Computed values

Calculations on Au<sub>2</sub>InSb in P4/mmm with PET-OMat-S (machine-learned potential) (remark: doubtful: it relaxed to a cell whose proportions differ from the given one's by over 8%) yield a volume of 22.0 Å³ per atom.
With r2SCAN meta-GGA, we obtain for AlB2N2P in P3m1 a mean electron effective mass of 0.40 electron masses.
With r2SCAN+D3(BJ), we obtain for ordered Mg<sub>0.4</sub>Zn<sub>0.6</sub>O in Imm2 ((001) in-plane biaxial strain of -0.75%) a calculated smallest direct gap of 2.104 eV. Experimentally, Mg0.4Zn0.6O (alloy, wurtzite, P63mc) has an optical gap of 4.35 eV (film, 298 K, direct-gap plot, excitonic edge, barrier layer, optical transmittance).
With MACE-MPA-0 (machine-learned potential), we obtain for InGa<sub>3</sub>Al<sub>2</sub>P<sub>6</sub> in P3m1 a lowest optical phonon at the zone centre (negative if imaginary) of 45.71 cm⁻¹.
With HSE06@PBE, we obtain for ordered TlIn<sub>0.5</sub>Ga<sub>0.5</sub>Se<sub>2</sub> in I-42m (uniaxial [001] strain of +4.5%) a calculated smallest direct gap of 1.326 eV.
With PW91, we obtain for TaSbO<sub>5</sub> in I4mm a mean electron effective mass of 0.82 electron masses.
With DFT (PBEsol), we obtain for AuNi<sub>6</sub>Al in P4/mmm a volume of 11.5 Å³ per atom.
With DFT (PBE), we obtain for LaTiTaO<sub>6</sub> in P312 (remark: without LO-TO splitting) a highest zone-center phonon frequency of 728 cm⁻¹.
Calculations on ceria (CeO2) in Fm-3m (+2% biaxial strain in the (111) plane, other dimensions held) with DFT (PBEsol) yield a mean distance to the nearest neighbour of 2.339 Å, a shortest distance from Ce to its first shell of neighbours of 2.339 Å and a longest distance from Ce to its first shell of neighbours of 2.378 Å.
Calculations on WTaC2 in P4/mmm with revPBE yield a formation energy of -0.22 eV per atom.
With DFT (PBE), we obtain for paraelectric LiNbO3 in R-3c (at 4 GPa) a calculated smallest direct gap of 2.746 eV. Experimentally, LiNbO3 (R3c) at ambient pressure has a smallest direct gap of 4.12 eV (optical absorption).
With PET-MAD-S 1.6 (machine-learned potential), we obtain for RuRhAl<sub>2</sub> in Fm-3m (using the RuCoAl<sub>2</sub> cell parameters) a longitudinal speed of sound in a polycrystal of 7.259 km/s, a transverse speed of sound in a polycrystal of 4.021 km/s and an elastic Debye temperature of 577.3 K.
Calculations on ordered NaMg<sub>0.5</sub>Zn<sub>0.5</sub>As in P-4m2 ((001) in-plane biaxial strain of -1%) with PET-MAD-S 1.6 (machine-learned potential) (remark: without LO-TO splitting) yield a highest zone-center phonon frequency of 315 cm⁻¹.
Calculations on ordered Mg<sub>0.5</sub>Cd<sub>0.5</sub>S<sub>0.5</sub>Se<sub>0.5</sub> in P3m1 ((10-10) biaxial strain, ε<sub>∥</sub> = -2.4%, ε<sub>⊥</sub> = 0) with HSE06@PBE yield a calculated smallest direct gap of 2.312 eV.
Calculations on ordered GaP<sub>0.5</sub>As<sub>0.5</sub> in Pmn2<sub>1</sub> with DFT-LDA yield a formation energy of -0.36 eV per atom.
Calculations on ZrSiO4 in F-43m with PW91 (remark: doubtful) yield a hole mass (harmonic mean over directions) of 2.041 m_e.
With DFT (PBE), we obtain for Sc3Ga2Al3N8 in Cm a formation energy of -1.09 eV per atom.
Calculations on GaPO4 in I-4 with GLLB-SC (remark: doubtful) yield a hole mass (harmonic mean over directions) of 5.382 m_e.
Calculations on titanium(IV) oxide(B) ((001) in-plane biaxial strain of -3%) with DFT (PBEsol) yield an energy relative to the unstrained cell of 25.56 meV/atom and a mean in-plane stress, positive in tension of -11.18 GPa.
Calculations on 2H-plumbous iodide with PBE0 yield a calculated band gap of 3.54 eV. Experimentally, it has a band gap of 2.3 eV.
Calculations on Sc<sub>2</sub>Mo<sub>4</sub>Al<sub>3</sub>C<sub>3</sub> in Cmcm ((001) in-plane biaxial strain of +0.8%) with DFT-LDA yield a density of states within about 0.4 eV of the Fermi level of 0.579 states/eV per atom.
With LAK, we obtain for InGaAsSb in Pmm2 (+3% biaxial strain in the (001) plane) a volume of 31.3 Å³ per atom.
With rev-vdW-DF2, we obtain for ZrMoSn<sub>2</sub>S<sub>4</sub>Se<sub>4</sub> in P3m1 a formation energy of -0.68 eV per atom.
With rSCAN, we obtain for Li<sub>5</sub>TaO<sub>5</sub> in C2/m (uniaxial [100] strain of -1.6%) a volume of 9.6 Å³ per atom.
With r2SCAN meta-GGA, we obtain for MnFe<sub>2</sub>Pd<sub>4</sub>Ni<sub>5</sub> in Pmm2 (remark: doubtful: it includes the strain energy of another functional's geometry) a formation energy of -0.16 eV per atom.
Calculations on ordered Sn<sub>0.5</sub>Ge<sub>0.5</sub>S in P4/mmm with DFT-LDA yield a formation energy of -0.40 eV per atom.
Calculations on In3GaN4 in P3m1 with WC yield a volume of 14.5 Å³ per atom.
Calculations on a freestanding sheet of ordered Bi<sub>2</sub>S<sub>1.5</sub>Te<sub>1.5</sub> (uniaxially strained in-plane by +1%, normal to a shortest lattice vector) with DFT (PBE) yield a calculated band gap of 1.01 eV.
With DFT (PBE), we obtain for TaVO<sub>4</sub> in Cmmm ((001) in-plane biaxial strain of -0.8%) a lattice constant a of 6.564 Å, a lattice constant b of 6.687 Å, a lattice constant c of 3.055 Å, a density of 7.328 g/cm³, a mean distance to the nearest neighbour of 1.997 Å and a shortest distance from Ta to its first shell of neighbours of 1.986 Å.
With PW91, we obtain for Ta<sub>7</sub>W in Im-3m ((001) in-plane biaxial strain of +4.5%) a calculated band gap of 0.00 eV.
Calculations on ordered Mo<sub>0.75</sub>W<sub>0.25</sub>S<sub>2</sub> in Imm2 with GFN1-xTB (tight binding) (remark: doubtful: it relaxed to a cell whose proportions differ from the given one's by over 8%) yield a lowest optical phonon at the zone centre (negative if imaginary) of 21.60 cm⁻¹.
With PET-OMat-S (machine-learned potential), we obtain for ordered Cd<sub>0.5</sub>Zn<sub>0.5</sub>O in P3m1 (uniaxial [0001] strain of +1.5%) a volume of 14.7 Å³ per atom.